Simulation summary

Crystal; Symmetry; System; Theory; Remark; Result; experiment
CoNiAl2; Pmm2; -; PET-OMat-S (machine-learned potential); -; mean atomic volume 12.4 Å3/atom; -
V4Fe4BiAs3; P-43m; -; DFT (PBEsol); doubtful: the gap is so narrow that the bands may be inverted; electron band mass 0.56 m_e; -
AlB5N6; R3; C substituting for N (site 2 of 4), 1 in 24; DFT (PBEsol); -; "theoretical largest energy gap near the Fermi level 4.057 eV; theoretical highest occupied to lowest unoccupied eigenvalue gap 0.275 eV"; -
(100)-oriented OsSnS surface; Pmn2_1, #31; 4.6 Å film; DFT (PBEsol); -; surface formation energy 1.56 J/m²; -
Al2GaN3; Cmc2_1, #36; -; DFT (PBEsol); -; "ρ_calc 4.261 g/cm^3; mean distance to the closest neighbouring atom 1.899 Å; lattice parameter a 9.403 Å; b 5.427 Å; unit cell dimension c 5.062 Å; average bond length from Al to its 4 closest atoms 1.893 Å"; -
PbSiGe2; P-4m2; -; DFT-LDA; -; average DOS within approximately ±0.4 eV of the Fermi level 0.138 states/eV per atom; -
Ge; Ia-3; Sb substituting for Ge, 12.5% Sb; GFN1-xTB (tight binding); -; average DOS within approximately ±0.4 eV of the Fermi level 0.345 states/eV per atom; -
ordered GeS0.5Se0.5; P2_1/m, #11; free-standing 2D crystal, 3 layers; PBE0@PBE; -; theoretical band gap 2.14 eV; bulk GeS0.5Se0.5 (alloy, Pnma): band gap 1.28 eV (optical absorption)
Zn5SSe3Te; Imm2; (010) surface, 8.0 Å film; DFT (PBEsol); -; electron affinity 3.76 eV; -
monoclinic NiP2; C2/c; (001) surface, 9.7 Å film; DFT (PBE); -; vacuum work function 4.97 eV; -
(11-20)-oriented AlBAs2 surface; R3m, #160; 13.0 Å film; DFT (PBE); -; ionisation energy 4.76 eV; -
1T-TiSe2; P-3m1, #164; neutral Ti self-interstitial, 27-atom cell, Ti-rich; PBE+D3(BJ); -; E_form -1.94 eV; -
FeB-type TiSi; -; -; DFT (PBEsol); doubtful: it includes the strain energy of another functional's geometry; formation energy per atom -0.85 eV atom⁻¹; formation enthalpy -143 kJ/mol (mass spectrometry)
MgInAlO4; R3m, #160; neutral Mg-on-Al antisite defect, 28-atom cell, from the pure elements; MACE-MPA-0 (machine-learned potential); -; E_form 1.54 eV; -
(11-20)-oriented PdTe2 surface; P-3m1, #164; 8.1 Å film; DFT (PBE); -; average DOS within approximately ±0.2 eV of the Fermi level 0.554 states/eV per atom; -
Ru; -; slab cut parallel to the (10-10) plane, about 7 Å thick, with Pt for the outermost Ru; PW91; doubtful; average DOS within approximately ±0.2 eV of the Fermi level 1.196 states/eV per atom; -
rock-salt NbC; Fm-3m, #225; -; PW91; -; average DOS within approximately ±0.4 eV of the Fermi level 0.371 states/eV per atom; -
HfSiSe; P4/nmm, #129; Br substituting for Se, under -1% of biaxial strain in the (001) plane, 1 in 16; MACE-MPA-0 (machine-learned potential); -; energy of substitution 1.08 eV; -
CaPd5; P6/mmm, #191; Cd substituting for Ca, 1 in 6; r2SCAN+SOC; doubtful: it includes the strain energy of another functional's geometry; energy of substitution 2.28 eV; -
(001)-oriented ZrPtSi surface; Pnma, #62; 11.3 Å film; DFT (PBEsol); -; surface formation energy 2.60 J/m²; -
(100)-oriented CoPd3Ni2 surface; C2/m, #12; 6.4 Å film; DFT-LDA; -; "mean distance to the closest neighbouring atom 2.485 Å; film thickness (nucleus to nucleus) 4.394 Å; minimum nearest-neighbour distance 2.464 Å"; -
ordered W0.5Mo0.5S1.25Se0.75; P3m1, #156; neutral vacancy on the Mo sublattice (site 1 of 2), 36-atom cell; r2SCAN+D3(BJ); doubtful: the moment doesn't fit the electron count, so bands are partly filled on this k-mesh; theoretical highest occupied to lowest unoccupied eigenvalue gap 0.000 eV; -
(001)-oriented Fe surface; Fd-3m, #227; 4.4 Å film; PET-OMat-S (machine-learned potential); -; surface formation energy 2.57 J/m²; Fe (Im-3m): mean surface energy 1.95 J/m²
ordered Cd0.5Zn0.5Te; R3m, #160; -; DFT (PBEsol); -; formation energy per atom -0.37 eV atom⁻¹; -
PdNiGeSi; Pmn2_1, #31; -; SevenNet-l3i5 (machine-learned potential); -; lowest Γ-point phonon frequency excluding acoustic modes (imaginary reported as negative) 77.80 cm⁻¹; -
BaSr2Ca15; C2/m; -; DFT (r2SCAN); -; "average bond length from Sr to its 12 closest atoms 4.007 Å; average bond length from Ba to its 12 closest atoms 4.047 Å"; -
WIr3O8; Immm, #71; Ta substituting for Ir (site 1 of 2), 1 in 6; DFT (PBE); -; energy of substitution -5.85 eV; -
HfZrTiN3; Imm2; -; PET-MAD-S 1.6 (machine-learned potential); -; "VRH shear modulus G 136.3 GPa; VRH-averaged elastic modulus E 340.0 GPa; Hill-averaged Poisson ratio 0.247; longitudinal wave speed cL in a polycrystal 6.753 km/s; polycrystalline shear wave velocity 3.914 km/s; Debye temperature derived from elastic moduli 578.3 K"; -
ordered Mg0.5Zn0.5O; P3m1, #156; neutral vacancy on the Zn sublattice (site 2 of 3), 36-atom cell, from the pure elements; DFT (PBEsol); -; E_form 5.62 eV; -
(10-10)-oriented NaBaP surface; P-62m, #189; 13.6 Å film; PW91; -; theoretical smallest direct gap 0.838 eV; -
ordered CrTa0.5Nb0.5O4; Imm2, #44; -; HSE03; -; largest local magnetic moment (spin contribution) 2.876 μB; -
ordered In0.25Ga0.5Al0.25P; P-4m2, #115; O substituting for P (next to 2 Al and 2 Ga), 1 in 16; MACE-MPA-0 (machine-learned potential); -; energy of substitution -1.76 eV; -